Simulation summary

| Formula | Space group | System | observed | Theory | Cell volume per atom [Å³/atom] |
|---|---|---|---|---|---|
| Ti3GeN4O2 | P1 | - | - | HSE06 | 15.8 |
| Ga4PN2Sb | P-4m2 | - | - | r2SCAN | 17.1 |
| tetragonal PbO | - | - | volume = 19.63 Å³/atom (78 K, diffraction) | r2SCAN+rVV10 | 19.8 |
| HgZn5S3Te3 | P3m1 | - | - | r2SCAN | 25.0 |
| MnSiO3 | R-3 | ε_biax = +1.6% in the (0001) plane | unstrained MnSiO3 (P-1): volume = 11.60 Å³/atom (diffraction) | PBEsol | 9.6 |
| Nb2N | P4_2/mnm | - | - | SG4 | 13.4 |
| RbAlPH | P6_3mc | ε_biax = -3% in the (0001) plane | - | B3LYP+SOC | 21.5 |
| MnNiPtAl | F-43m | - | - | r2SCAN+rVV10 | 13.3 |
| layered hexagonal MgMoN2 | - | - | volume = 9.68 Å³/atom (298 K, diffraction) | r2SCAN | 9.6 |
| Zr3CuZn2 | P4/mmm | - | - | PBEsol | 17.5 |
| delafossite PdCoO2 | - | - | - | PET-OMAD-S (machine-learned potential) | 10.1 |
| WRu2Ge | P4/mmm | - | - | r2SCAN+D3(BJ)-ATM+SOC | 14.0 |
| RhPt2Sn2 | P-3m1 | - | - | r2SCAN | 19.1 |
| CdMg2Se3 | Immm | - | - | r2SCAN | 21.4 |
| Ni2ScGe2 | I4/mmm | - | - | PBEsol | 14.6 |
| Ca3As2P | P-62m | under uniaxial strain of -1.5% in the [0001] direction | - | SevenNet-0 (machine-learned potential) | 25.9 |
| Mn2NiPt9 | P-3m1 | - | - | r2SCAN | 14.8 |
| ordered Hf0.5Zr0.5Se1.5Te0.5 | P3m1 | - | - | rVV10 | 27.2 |
| rocksalt GaTe | Fm-3m | ε_biax = +0.75% in the (001) plane | unstrained GaTe (C2/m): volume = 29.94 Å³/atom (diffraction) | r2SCAN | 25.4 |
| ordered In0.5Ga0.5SbO4 | P-1 | - | - | PBEsol | 11.6 |
| Sr2AsBr | R-3m | ε_biax = +1.2% in the (0001) plane | - | PBEsol | 32.3 |
| SiCl2 | Pnma | - | SiCl2 (C2/c): volume = 30.35 Å³/atom (293 K, diffraction) | r2SCAN+D3(BJ)-ATM | 27.8 |
| Hf3SSe5 | P3m1 | - | - | rVV10 | 25.3 |
| Ba2TlSbO6 | I4/m | pressurized to 12 GPa | - | LDA | 13.4 |